Computed values

formula & space group & system & measured & functional & remark & calculated min. direct gap [eV] \\
\hline
HfSnO4 & R-3m & at 2.5 GPa & - & HSE06@PBE & - & 4.560 \\
magnesium tin nitride & #160 & at the lattice parameters of MgGeN2 & unstrained MgSnN2 (alloy, Fm-3m): band gap = 2.3 eV & BLYP & doubtful: the gap is so narrow that the bands may be crossed or inverted & 0.091 \\
Tl2SrGeI6 & #123 & P = 1.5 GPa & - & HSEsol & - & 1.751 \\
PbHg2Zn2S5 & #44 & at the lattice parameters of CdHg2Zn2S5 & - & DFT (PBEsol) & - & 1.582 \\
ordered Ge1.5Si1.5N4 & #5 & - & - & PBE+D3(BJ) & - & 2.894 \\
WMo2S4Se2 & P3m1 & +2.25% uniaxial strain along [1-100], other dimensions held & - & GFN1-xTB (tight binding) & doubtful: it relaxed to a cell whose proportions differ from the given one's by over 8% & 0.455 \\
3C-SiC & F-43m & -2% biaxial strain in the (111) plane & unstrained SiC (cubic, F-43m): smallest direct gap = 6.0 eV (300 K) & DFT (PBE) & - & 4.416 \\
TiSiC2 & P63mc & +3% uniaxial strain along [0001] & - & BLYP & - & 1.195 \\
paraelectric lithium niobate & - & - & LiNbO3 (R3c): smallest direct gap = 3.8 eV (single crystal, optical absorption) & rev-vdW-DF2 & - & 2.607 \\
ordered MgSn0.5Si0.5N2 & #5 & - & - & PBE0@PBE & - & 4.034 \\
ordered Cd0.5Zn0.5Br2 & - & ultrathin sheet, at the lattice parameters of CdZnCl4 & - & PBEsol+D3(BJ) & - & 3.434 \\
AlBN2 & #156 & - & - & HSE06 hybrid DFT & - & 6.367 \\
beta-quartz germania & - & P = 9 GPa & GeO2 (rutile, P42/mnm) at ambient pressure: optical gap = 5.35 eV (direct-allowed transition) & HSE06@PBE & - & 5.258 \\
InAlO3 & #194 & +0.5% isotropic strain within the (0001) plane & - & HSE06@PBE & - & 4.283 \\
ordered Ge0.625Si0.375 & #8 & - & - & GFN1-xTB (tight binding) & doubtful: the gap is so narrow that the bands may be crossed or inverted & 0.078 \\
tetragonal cesium lead triiodide & - & at the lattice parameters of CsSnI3 & - & HSE06+D3(BJ) & - & 2.064 \\
CdTe & P6422 & - & CdTe (F-43m): band gap = 1.56 eV (bulk) & DFT (PBEsol) & doubtful: the gap is so narrow that the bands may be crossed or inverted & 0.157 \\
In2Ga3AlN6 & #156 & - & - & HSE06@PBE & - & 1.622 \\
CuAu-ordered Ga0.5In0.5P & #115 & P = 1.5 GPa & Ga0.5In0.5P (alloy, F-43m) at ambient pressure: band gap = 1.9 eV (298 K, direct, random alloy (disordered Ga/In)) & r2SCAN+rVV10 & - & 1.434 \\
perovskite cesium cadmium fluoride & - & - & - & HSE06@PBE & - & 6.728 \\
1T-tin diselenide & - & [11-20] axis strained uniaxially by +1.5% & unstrained SnSe2 (CdI2 type, P-3m1): smallest direct gap = 1.97 eV (single crystal, 77 K, allowed direct transitions, optical absorption edge) & GW (G0W0@PBE) & - & 1.128 \\
InB5N6 & R32 & - & - & DFT-LDA & - & 3.086 \\
rubidium fluorosilicate & #225 & [111] axis strained uniaxially by +0.5% & - & mBJ & - & 11.73 \\
Ga3PAs2 & #156 & - & - & HSE06@PBE & - & 1.448 \\